Calculated properties

## ScInS3 (space group Cmc21, No. 36), H at an interstitial site, in the growth environment that most promotes this defect
r²SCAN+rVV10 with HSE06 band edges results
remark: further charges may be stable
formation energy with Fermi level in mid gap: 1.02 eV

## CaBi2Ta2O9 (space group Cmc21), Sn on Bi's site
r²SCAN with HSE06 band edges results
zero phonon line (hole capture at charge -1): 2.29 eV
relaxation energy (hole capture at charge -1): 1.11 eV
mean phonon energy (hole capture at charge -1): 45 meV
lower bound on the Huang Rhys factor (hole capture at charge -1): 24.3
classical barrier to nonradiative capture (hole capture at charge -1): 0.32 eV
emission peak if radiative (hole capture at charge -1): 1.18 eV

## BaMo2O2(P2O7)2 (space group P21/c, No. 14), (10-2) facet, terminated by O (out of 3 O), with 2 O (out of 3 O) and P beneath
r²SCAN+U results
outer atoms move out from slab middle (O): -0.09 Å

## C5H6N3NaO7 (space group P21/m, No. 11)
r²SCAN+rVV10 results
layer spacing in the crystal: 7.00 Å
shortest contact between layers: 1.92 Å

## zincblende CdSe (space group F-43m, No. 216), Se-site N, in the growth environment that most promotes this defect
r²SCAN+rVV10 with HSE06 band edges results
remark: further charges may be stable
formation energy with Fermi level at valence band top (charge +3): 4.15 eV
formation energy with Fermi level at valence band top (charge +2): 3.86 eV
formation energy with Fermi level at valence band top (charge +1): 3.98 eV
formation energy with Fermi level at valence band top (charge 0): 3.68 eV
formation energy with Fermi level at valence band top (charge -1): 3.80 eV

## CdZn2Te3 (space group Cc, No. 9), Te on the Cd site, in the growth environment that most promotes this defect
r²SCAN+rVV10 with HSE06 band edges results
formation energy with Fermi level at valence band top (charge +2): 1.13 eV
formation energy with Fermi level at valence band top (charge +1): 1.24 eV
formation energy with Fermi level at valence band top (charge 0): 1.79 eV
formation energy with Fermi level at valence band top (charge -1): 3.13 eV
formation energy with Fermi level at valence band top (charge -2): 4.63 eV

## BaNb7O9 (space group P4/mmm, No. 123), neutral Ba monovacancy, Ba-rich regime
r²SCAN results
defect formation energy: 4.08 eV

## MgNb2S4 (space group Pnnm, No. 58), (100) facet, terminated by 2 S, with MgNb2 beneath, from the bulk band edges
HSE06 results
ionization potential: 4.88 eV

## monoclinic HfO2 (space group P21/c), vacancy of Hf next to interstitial Li
HSE06 results
remark: the host may rearrange around v_Hf–Li_i(+2); a lower state of v_Hf–Li_i(+2) may be missing; shallow levels aren't counted
highest stable charge: 2 e

## CaNi(CO3)2 (space group R-3, No. 148), (0001) facet, terminated by a half-occupied layer of Ni, with CO3 beneath, from the bulk band edges
r²SCAN+U results
electron affinity: 2.78 eV

## V1.25Al0.75O3 (space group C2/c, No. 15), random solid solution
HSE06 results
theoretical band gap: 2.47 eV

## Rb4Mg3H10 (space group Cmce, No. 64), Mg-site Zn, site 4a: 0 0 0
HSE06 results
transition level above valence band (+2/0): 1.78 eV
transition level below conduction band (+2/0): 2.69 eV

## AgCuF3 (space group P-1)
r²SCAN results
volume: 12.4 Å³ per atom

## MgIrPdSn (space group F-43m, No. 216), (110) facet, MgIrPdSn-terminated, with MgIrPdSn beneath
r²SCAN results
tensile surface stress averaged over directions: 2.7 N/m

## Cu2CdSiSeS3 (space group Cm, No. 8), Cd-site Li
HSE06 results
transition level above valence band (0/-1): 0.12 eV
transition level below conduction band (0/-1): 1.97 eV

## YBr2F (space group P63/mmc)
r²SCAN+rVV10 results
exfoliation energy: 12.7 meV/Å²
exfoliation energy: 43 meV/atom
layer ionisation energy: 7.85 eV
layer electron affinity: 3.41 eV
layer thickness between outermost nuclei: 3.86 Å

## SrIn2O4 (space group Pnma), Sr on In's site, site 4c at 0.07 0.25 0.39
r²SCAN with HSE06 band edges results
transition level above valence band (0/-1): 1.12 eV
transition level below conduction band (0/-1): 2.34 eV

## NbSbF10 (space group P-1), neutral Nb vacancy, Nb-rich
r²SCAN+rVV10 results
defect formation energy: 20.86 eV

## NaCuF3 (space group P21/c, No. 14), (001) facet, Na-terminated, with F beneath, from the bulk band edges
r²SCAN results
electron affinity: 4.09 eV

## La4SiO8 (space group Pnma, No. 62), La-site Cr, Wyckoff position 4c at (0.01, 0.25, 0.01)
r²SCAN with HSE06 band edges results
transition level above valence band (0/-1): 3.22 eV
transition level below conduction band (0/-1): 2.48 eV
transition level above valence band (-1/-2): 5.12 eV
transition level below conduction band (-1/-2): 0.58 eV
transition level above valence band (-2/-3): 5.44 eV
transition level below conduction band (-2/-3): 0.26 eV

## ordered Mg0.75Cd0.25Te (space group P-4m2, No. 115), Cd-site Li, in the growth environment that most promotes this defect
r²SCAN+rVV10 with HSE06 band edges results
remark: further charges may be stable
formation energy with Fermi level at valence band top (charge +1): 1.06 eV
formation energy with Fermi level at valence band top (charge 0): 0.92 eV
formation energy with Fermi level at valence band top (charge -1): 1.54 eV

## SrRuB (space group P4/nmm, No. 129)
r²SCAN+rVV10 results
layer strain when freed: 0.6 %
layer spacing in the crystal: 8.70 Å
shortest contact between layers: 4.75 Å

## ordered CdSe0.5S0.5 (space group P-4m2, No. 115), S on the Cd site
r²SCAN+rVV10 with HSE06 band edges results
emission width at 300 K (electron capture at charge +1): 0.42 eV

## SrRuTaO6 (space group P312, No. 149), (11-22) facet, O-terminated, with SrRuTaO4 beneath
r²SCAN results
filled surface states above valence top: 1.09 eV
tensile surface stress averaged over directions: 1.1 N/m

## ordered GaSb0.75As0.25 (space group P-43m, No. 215), As on the Ga site
r²SCAN+rVV10 with HSE06 band edges results
remark: further charges may be stable
unpaired electrons (charge +1): 1
unpaired electrons (charge 0): 0.00

## zincblende ZnS, diffusion of Zn-site Ga via Zn vacancies, 1- charge state
HSE06 results
migration barrier (in all three dimensions): 1.64 eV
top of the highest hop in which the guest moves: 1.64 eV

## GaN, F–O complex (F_{N}–O_{N})
r²SCAN results
metastable transition level above valence band (+3/+2): 1.60 eV
metastable transition level above valence band (+2/+1): 1.30 eV

## CuMg4O5 (space group I4/mmm, No. 139), (101) facet, O-terminated, with Mg, O, Mg, O, Mg, O and Mg beneath
r²SCAN results
work function: 5.57 eV

## 9R-BaRuO3, (10-14) facet, Ru-terminated, with 2 O beneath, from the bulk band edges
r²SCAN results
ionization potential: 4.44 eV

## FeBe5 (space group F-43m, No. 216), (100) facet, Be-terminated, with 2 Be beneath and, on the other side, terminated by 2 Be, with Fe beneath
r²SCAN results
mean surface energy: 2.45 J/m²
mean tensile surface stress averaged over directions: 0.5 N/m

## YCuSe2 (space group C2/m, No. 12), interstitial Cu, in the growth environment that most promotes this defect
r²SCAN with HSE06 band edges results
formation energy with Fermi level at valence band top (charge +1): -0.24 eV
formation energy with Fermi level at valence band top (charge 0): 1.67 eV

## delta-WN
r²SCAN results
volume: 10.2 Å³ per atom
experiment: volume 10.23 Å³/atom (diffraction)